C6H9N3OS (P21/c): theory against experiment

Volume: lab: 10.01 Å³/atom (173 K, diffraction); 9.88 Å³/atom (293 K, diffraction) | calculated: r2SCAN+rVV10 9.44 Å³/atom